DFT results

DFT-PBEsol predicts that β-brass (CuZn) (+2% (111) biaxial strain) (remark: without LO-TO splitting) has a top optical phonon of 218 cm-1. LAK gives InGaAlN3 [P3m1] a mean electron mass of 0.18 m_e. DFT-PBEsol gives B3 ZnO a bulk modulus of 145 GPa. When ZnO (zincite, P63mc) is measured, the bulk modulus is 142.6 GPa (single crystal, 298 K, adiabatic, constant electric field). WC gives PdTe2 [P-3m1] a density of states within about 0.2 eV of the Fermi level of 0.478 states/eV per atom, a mean Fermi velocity of 7.106 10⁵ m/s, a Drude plasma energy (mean over directions) of 5.804 eV, a Drude plasma energy (in the basal plane) of 5.960 eV, a Drude plasma energy (along c) of 5.478 eV and a resistivity times mean free path, ρλ (mean over directions) of 12.39 10⁻¹⁶ Ω m². Experiment gives it a plasma energy of 4.5 eV (in the basal plane, 10 K, infrared reflectivity). SevenNet-0 (machine-learned potential) predicts that TiN (at 4.5 GPa) has a volume of 9.5 Å³/atom. In the lab, TiN (Fm-3m) at ambient pressure shows a volume of 9.49 Å³/atom (diffraction). HSE06@PBE predicts that ordered CdS0.5Se0.5 [P-4m2] (uniaxial strain ε = +1% along [001]) has a calculated band gap of 1.61 eV. DFT-PBEsol gives AlB2-type HfB2 [P6/mmm] (at 5 GPa) a lattice constant a of 3.110 Å, a lattice constant c of 3.431 Å, a density of 11.56 g/cm³, a mean distance to the nearest neighbour of 2.025 Å, a shortest distance from B to its first shell of neighbours of 1.796 Å and a longest distance from B to its first shell of neighbours of 1.796 Å. Measurements on HfB2 (P6/mmm) at ambient pressure find a = 3.14, c = 3.48 Å (powder). Measurements on HfB2 (hexagonal, P6/mmm) at ambient pressure find a density of 11.2 g/cm³ (theoretical density). GW (G₀W₀@PBEsol) gives K2HF [P4/mmm] a calculated band gap of 6.87 eV.